Sc₄GeSe₂S in P2/m
functional: r²SCAN
field gradient Vzz (Ge): -0.51 ×10²¹ V/m²
field gradient's asymmetry (Ge): 0.51
quadrupole coupling size (Ge): 2.44 MHz
highest NQR line (Ge): 0.397 MHz
field gradient Vzz (S): -0.70 ×10²¹ V/m²
field gradient's asymmetry (S): 0.18

ZnIr₂RhMg₂Y₃ in Amm2
functional: r²SCAN
field gradient Vzz (Mg): -0.86 ×10²¹ V/m²
field gradient's asymmetry (Mg): 0.01
quadrupole coupling size (Mg): 4.14 MHz
highest NQR line (Mg): 1.24 MHz
field gradient Vzz (Rh): 4.99 ×10²¹ V/m²
field gradient's asymmetry (Rh): 0.46

CrPrTeO₆ in P-31c
functional: r2SCAN+U
field gradient Vzz (O): 9.61 ×10²¹ V/m²
field gradient's asymmetry (O): 0.59
quadrupole coupling size (O): 5.95 MHz
highest NQR line (O): 1.68 MHz

BaPd3As2 in C2/m
functional: r²SCAN
field gradient Vzz (Ba): -5.59 ×10²¹ V/m²
field gradient's asymmetry (Ba): 0.17
quadrupole coupling size (Ba): 31.9 MHz
highest NQR line (Ba): 16.0 MHz

CaKIBr₂ in Cmcm
functional: r2SCAN+rVV10
field gradient Vzz (Br): -7.45 ×10²¹ V/m²
field gradient's asymmetry (Br): 0.45
quadrupole coupling size (Br): 55.6 MHz
highest NQR line (Br): 28.7 MHz

Ni₂Y₂O₇ in Fd-3m
functional: r2SCAN+U
field gradient Vzz (Y): -13.4 ×10²¹ V/m²
field gradient's asymmetry (Y): 0.00
field gradient Vzz (Ni): 1.96 ×10²¹ V/m²
field gradient's asymmetry (Ni): 0.00
quadrupole coupling size (Ni): 7.66 MHz
highest NQR line (Ni): 3.83 MHz

NbTi₃ in Amm2
functional: r²SCAN
field gradient Vzz (Nb): 7.87 ×10²¹ V/m²
field gradient's asymmetry (Nb): 0.68
quadrupole coupling size (Nb): 60.9 MHz
highest NQR line (Nb): 9.77 MHz

Ga8BiAs7 in F-43m
functional: r²SCAN
field gradient Vzz (Bi): 0.00 ×10²¹ V/m²

Sc4CuAgGa2 in R-3m
functional: r²SCAN
field gradient Vzz (Ga): 0.10 ×10²¹ V/m²
field gradient's asymmetry (Ga): 0.00
quadrupole coupling size (Ga): 0.414 MHz
highest NQR line (Ga): 0.207 MHz

AlZr₄PN₂ in P-6m2
functional: r²SCAN
field gradient Vzz (N): -0.12 ×10²¹ V/m²
field gradient's asymmetry (N): 0.00
quadrupole coupling size (N): 0.060 MHz
highest NQR line (N): 0.045 MHz

Mn₄NbP₂ in P4₂/mnm
functional: r²SCAN
field gradient Vzz (Nb): 3.69 ×10²¹ V/m²
field gradient's asymmetry (Nb): 0.24
quadrupole coupling size (Nb): 28.6 MHz
highest NQR line (Nb): 4.74 MHz
field gradient Vzz (Mn): -3.62 ×10²¹ V/m²
field gradient's asymmetry (Mn): 0.23

HfBa₂F₈ in Cm
functional: r²SCAN
field gradient Vzz (Ba): -11.0 ×10²¹ V/m²
field gradient's asymmetry (Ba): 0.37
quadrupole coupling size (Ba): 63.0 MHz
highest NQR line (Ba): 32.2 MHz
field gradient Vzz (Hf): 29.6 ×10²¹ V/m²
field gradient's asymmetry (Hf): 0.30

RhNi₂Fe in I-4m2
functional: r²SCAN
field gradient Vzz (Fe): -3.21 ×10²¹ V/m²
field gradient's asymmetry (Fe): 0.00
field gradient Vzz (Rh): 0.74 ×10²¹ V/m²
field gradient's asymmetry (Rh): 0.00

MoK₂O₄ in C2/m
functional: r²SCAN
field gradient Vzz (Mo): -3.01 ×10²¹ V/m²
field gradient's asymmetry (Mo): 0.48
quadrupole coupling size (Mo): 1.60 MHz
highest NQR line (Mo): 0.462 MHz
experimental value: field gradient asymmetry 0.65 (for Mo, by magic-angle-spinning NMR, on a powder), quadrupole coupling 1.26 MHz (for Mo, for ⁹⁵Mo, by magic-angle-spinning NMR, on a powder)

Sn₂Ga₃ZnY₃ in P-62m
functional: r²SCAN
field gradient Vzz (Y): 2.47 ×10²¹ V/m²
field gradient's asymmetry (Y): 0.44
field gradient Vzz (Zn): -1.75 ×10²¹ V/m²
field gradient's asymmetry (Zn): 0.00
quadrupole coupling size (Zn): 5.16 MHz
highest NQR line (Zn): 1.55 MHz

Zn₂Au₄Ag₅ in P2/m
functional: r²SCAN
field gradient Vzz (Zn): -2.66 ×10²¹ V/m²
field gradient's asymmetry (Zn): 0.94
quadrupole coupling size (Zn): 7.84 MHz
highest NQR line (Zn): 2.09 MHz

NiCu₃Se₄ in I-42m
functional: r²SCAN
field gradient Vzz (Ni): -1.46 ×10²¹ V/m²
field gradient's asymmetry (Ni): 0.91
quadrupole coupling size (Ni): 5.70 MHz
highest NQR line (Ni): 3.22 MHz
field gradient Vzz (Se): 5.02 ×10²¹ V/m²
field gradient's asymmetry (Se): 0.15

C13H8BrNOS in P21
functional: r2SCAN+rVV10
field gradient Vzz (Br): 73.0 ×10²¹ V/m²
field gradient's asymmetry (Br): 0.10
quadrupole coupling size (Br): 545 MHz
highest NQR line (Br): 273 MHz

Ti4C2SbSe in P-6m2
functional: r²SCAN
field gradient Vzz (Se): 5.18 ×10²¹ V/m²
field gradient's asymmetry (Se): 0.00

Ga₃NiCo₂Hf₃ in P-62m
functional: r²SCAN
field gradient Vzz (Hf): 13.1 ×10²¹ V/m²
field gradient's asymmetry (Hf): 0.21
quadrupole coupling size (Hf): 1066 MHz
highest NQR line (Hf): 227 MHz
field gradient Vzz (Co): 9.06 ×10²¹ V/m²
field gradient's asymmetry (Co): 0.00

Ag₃SrF₆ in Cmmm
functional: r²SCAN
field gradient Vzz (Sr): 3.82 ×10²¹ V/m²
field gradient's asymmetry (Sr): 0.77
quadrupole coupling size (Sr): 28.1 MHz
highest NQR line (Sr): 4.46 MHz

C₁₇H₉ClN₂O₂ in P-1
functional: r2SCAN+rVV10
field gradient Vzz (Cl): 34.8 ×10²¹ V/m²
field gradient's asymmetry (Cl): 0.16
quadrupole coupling size (Cl): 68.7 MHz
highest NQR line (Cl): 34.5 MHz

K6Cu2O5 in C2/m
functional: r2SCAN+U
field gradient Vzz (Cu): 2.06 ×10²¹ V/m²
field gradient's asymmetry (Cu): 0.32
quadrupole coupling size (Cu): 11.0 MHz
highest NQR line (Cu): 5.58 MHz

MgMnSi4O10 in P4/ncc
functional: r2SCAN+U
field gradient Vzz (Mg): 0.63 ×10²¹ V/m²
field gradient's asymmetry (Mg): 0.00
quadrupole coupling size (Mg): 3.03 MHz
highest NQR line (Mg): 0.909 MHz
field gradient Vzz (Mn): 15.6 ×10²¹ V/m²
field gradient's asymmetry (Mn): 0.00